Calculated properties

compound; space group; case; theory; remark; theoretical bandgap energy [eV]; experiment
Pb₂Sn₂HgS₅; Cm, #8; biaxially strained by +1% in the (001) plane; HSEsol; -; 0.89; -
InGa3PSb3; Amm2; +1.5% biaxial strain in the (100) plane; PBEsol+SOC; -; 0.00; -
Ti₂Ta₂Nb₂C₃; C2/m, #12; (001)-plane biaxial strain: +1.5%, cell clamped out of plane; rev-vdW-DF2; -; 0.00; -
TiMo3S6Te2; P3m1; -; LDA (VWN); -; 0.00; -
1T-TiTe₂; P3̄m1, #164; biaxially strained by -2% in the (112̄0) plane; rVV10; -; 0.00; unstrained TiTe2 (P-3m1): band gap = 0 eV (metallic, no gap)
ZrTiPd2Si2; R3m; -; HSEsol; -; 1.11; -
CO₂; P4₂/mnm, #136; initial structure: P41212; HSE06+D3; -; 8.33; -
CaLaGaGe; Amm2, #38; -; r²SCAN+SOC; -; 0.00; -
enargite (Cu₃AsS₄); -; -; HSE06 hybrid DFT; -; 1.01; band gap = 1.24 eV
NaCdI3; R-3; -; HLE17; -; 3.17; -
C₃₄H₄₂N₆NiS₄; P1̄, #2; -; DFT-LDA; doubtful: the cell isn't fully relaxed; 0.56; -
ScSb₃Se₄Te₂; -; 2D sheet, uniaxially strained in-plane by +3%, normal to a shortest lattice vector; r2SCAN meta-GGA; -; 1.10; -
C₃H₅P₃O₈; Cmc2₁, #36; -; GW (G0W0 from r²SCAN); -; 7.96; -
Ca₂AlNbO₆; Fm3̄m, #225; with the lattice vectors of Sr₂AlNbO₆; r²SCANh; -; 4.27; -
ZrTiS4; P2/m; +3% biaxial strain in the (100) plane; HSE06+D3; -; 1.26; -
In3Ga3PAs5; R3; +1% uniaxial strain along [0001], other dimensions held; r²SCAN0; -; 1.35; -
K₂HfRuO₆; Fm3̄m, #225; -; DFT-LDA; -; 0.00; -
GeCl3; R-3; at 4 GPa; evGW0@r²SCAN; -; 6.73; -
HgGaSe₂; I4/mcm, #140; at 6 GPa; HSE06 hybrid DFT; -; 0.00; -
Fe₃Co₃PdNi₅; Pmm2, #25; at 12 GPa; SOGGA; -; 0.00; -
La2SnBr2; R-3m; -1% biaxial strain in the (0001) plane; HSE12; -; 0.62; -
AgCu2PTe4; I-42m; -; HSE06 hybrid DFT; -; 0.55; -
α-cristobalite GeO₂; -; +2% uniaxial strain parallel to [100]; HSE06 hybrid DFT; -; 5.52; unstrained GeO2 (rutile, P42/mnm): band gap = 4.6 eV
MgPb₂Hg₂Te₅; Imm2, #44; -; r2SCAN meta-GGA; -; 0.72; -
Cs4CdSc2Cl12; R-3m; +3.38% shear strain between [11-20] and [1-100]; DD-r²SCANH; -; 6.69; -
Pd₂Ge; P4/nmm, #129; -; HSE06 hybrid DFT; -; 0.00; -
Be₄FeGe; F4̄3m, #216; with the lattice vectors of Be₄FeSi; HSE06 hybrid DFT; -; 0.25; -
ZrP₂O₆F₂; P3̄m1, #164; -; HSE06+D3; -; 6.09; -
Pt₃AgGa₂; P4/mmm, #123; -; GAM; doubtful: it relaxed to a cell whose proportions differ from the given one's by over 8%; 0.00; -
TiSnPtS₆; P3m1, #156; biaxially strained by +0.8% in the (0001) plane; HSE06 hybrid DFT; -; 0.95; -
AgCuHgSnTe₄; I4̄, #82; -3% uniaxial strain parallel to [100]; DFT (PBEsol); -; 0.00; -
Zr2V2S7Se; Cm; on the lattice of Zr2Sn2S7Se; HSE06 hybrid DFT; -; 0.90; -